Calculated properties

Calculations on CaScCu$_{2}$Ga$_{2}$ (P$\bar{3}$m1) with DFT-r2SCAN yield a lattice constant a of 4.300 angstrom, a c lattice constant of 6.930 angstrom, a volumetric mass density of 5.261 g/cc and an average nearest-neighbor distance ⟨d$_{NN}$⟩ of 2.664 angstrom.
With DFT-PBEsol, we obtain for Mn$_{2}$Fe$_{3}$ (C2/m) a lattice constant a of 11.45 angstrom, a b lattice parameter of 3.960 angstrom, a c lattice constant of 2.379 angstrom, a volumetric mass density of 8.620 g/cc, an average nearest-neighbor distance ⟨d$_{NN}$⟩ of 2.367 angstrom and a conventional unit-cell parameter β of 97.83 degrees.
With DFT-r2SCAN, we obtain for MnNi$_{5}$ (Cmmm) a lattice constant a of 3.527 angstrom, a b lattice parameter of 10.57 angstrom, a c lattice constant of 3.528 angstrom, a volumetric mass density of 8.798 g/cc, an average nearest-neighbor distance ⟨d$_{NN}$⟩ of 2.464 angstrom and a minimum distance from Mn to its nearest neighbors of 2.494 angstrom.
With HSE06+D3, we obtain for montroydite (mercury oxide) (Pnma) (under biaxial strain of +2% in the (001) plane) a lattice constant a of 6.781 angstrom, a b lattice parameter of 5.831 angstrom, a c lattice constant of 3.565 angstrom, a volumetric mass density of 10.21 g/cc, an average nearest-neighbor distance ⟨d$_{NN}$⟩ of 2.029 angstrom and a minimum distance from Hg to its nearest neighbors of 2.029 angstrom. When HgO (Pnma) is measured, a = 6.612, b = 5.52, c = 3.521 Å (on the paper's own axes). When unstrained HgO (montroydite, Pnma) is measured, the density is 11.1 g/cm³.
With DFT-r2SCAN, we obtain for BaHBrCl (Pm) a lattice constant a of 5.330 angstrom, a b lattice parameter of 5.378 angstrom, a c lattice constant of 7.586 angstrom, a volumetric mass density of 3.875 g/cc, an average nearest-neighbor distance ⟨d$_{NN}$⟩ of 2.513 angstrom and a conventional unit-cell parameter β of 90.77 degrees.
With DFT-r2SCAN, we obtain for Sn$_{2}$PbSi (I$\bar{4}$2d) (uniaxial strain ε = +1% along [110]) a lattice constant a of 6.424 angstrom, a c lattice constant of 12.57 angstrom, a volumetric mass density of 6.053 g/cc, an average nearest-neighbor distance ⟨d$_{NN}$⟩ of 2.695 angstrom, a minimum distance from Sn to its nearest neighbors of 2.625 angstrom and a distance from tin to the furthest atom in its first coordination sphere of 2.914 angstrom.
With DFT-r2SCAN, we obtain for Na$_{2}$ZnSiS$_{2}$Se$_{2}$ (Fmm2) a lattice constant a of 7.539 angstrom, a b lattice parameter of 7.758 angstrom, a c lattice constant of 13.25 angstrom, a volumetric mass density of 3.099 g/cc, an average nearest-neighbor distance ⟨d$_{NN}$⟩ of 2.353 angstrom and a minimum distance from Si to its nearest neighbors of 2.147 angstrom.
With DFT-r2SCAN, we obtain for Al$_{2}$WO$_{6}$ (P$\bar{3}$1m) (under biaxial strain of -1.2% in the (0001) plane) a lattice constant a of 4.698 angstrom, a c lattice constant of 4.313 angstrom, a volumetric mass density of 6.723 g/cc, an average nearest-neighbor distance ⟨d$_{NN}$⟩ of 1.885 angstrom, a minimum distance from Al to its nearest neighbors of 1.881 angstrom and a distance from aluminum to the furthest atom in its first coordination sphere of 1.881 angstrom.
Calculations on Rh2NiAl (P4/mmm) with DFT-r2SCAN yield a lattice constant a of 4.095 angstrom, a c lattice constant of 3.022 angstrom, a volumetric mass density of 9.549 g/cc and an average nearest-neighbor distance ⟨d$_{NN}$⟩ of 2.545 angstrom.
Calculations on ZrNbMoN$_{3}$ (P6$_{3}$22) with DFT-r2SCAN yield a lattice constant a of 5.124 angstrom, a c lattice constant of 5.812 angstrom, a volumetric mass density of 8.096 g/cc and an average nearest-neighbor distance ⟨d$_{NN}$⟩ of 2.231 angstrom.
Calculations on Fe3ZnC (Pm-3m) with DFT-r2SCAN yield a lattice constant a of 3.815 angstrom, a volumetric mass density of 7.323 g/cc, an average nearest-neighbor distance ⟨d$_{NN}$⟩ of 2.066 angstrom and an average distance from Fe to its 2 nearest neighbors of 1.908 angstrom.
With DFT-r2SCAN, we obtain for Hf$_{6}$C (P$\bar{3}$1m) a lattice constant a of 5.596 angstrom, a c lattice constant of 5.203 angstrom, a volumetric mass density of 12.74 g/cc, an average nearest-neighbor distance ⟨d$_{NN}$⟩ of 2.258 angstrom and a mean shortest distance from Hf to any other atom of 2.258 angstrom.
With DFT-r2SCAN, we obtain for Y$_{2}$FeZnC (P4/mmm) a lattice constant a of 4.956 angstrom, a c lattice constant of 3.635 angstrom, a volumetric mass density of 5.784 g/cc, an average nearest-neighbor distance ⟨d$_{NN}$⟩ of 2.333 angstrom, a minimum distance from Fe to its nearest neighbors of 1.818 angstrom and a distance from iron to the furthest atom in its first coordination sphere of 1.818 angstrom.
Calculations on SrIrCuZn (R3m) with DFT-r2SCAN yield a lattice constant a of 4.321 angstrom, a c lattice constant of 15.75 angstrom, a volumetric mass density of 7.995 g/cc, an average nearest-neighbor distance ⟨d$_{NN}$⟩ of 2.608 angstrom, a minimum distance from Sr to its nearest neighbors of 2.897 angstrom and a distance from strontium to the furthest atom in its first coordination sphere of 3.743 angstrom.
With DFT-r2SCAN, we obtain for wurtzite zinc monoxide a lattice constant a of 3.243 angstrom, a c lattice constant of 5.219 angstrom, a volumetric mass density of 5.685 g/cc, an average nearest-neighbor distance ⟨d$_{NN}$⟩ of 1.975 angstrom and an average distance from Zn to its 4 nearest neighbors of 1.977 angstrom. Experiment gives it a = 3.25 Å (wurtzite, bulk) and a density of 5.675 g/cm³ (wurtzite, 298 K, X-ray).
With DFT-HSE06, we obtain for Ba2STe (R-3m) a lattice constant a of 4.735 angstrom, a c lattice constant of 23.42 angstrom, a volumetric mass density of 4.758 g/cc, an average nearest-neighbor distance ⟨d$_{NN}$⟩ of 3.311 angstrom and a smallest separation between any barium atom and another atom of 3.260 angstrom.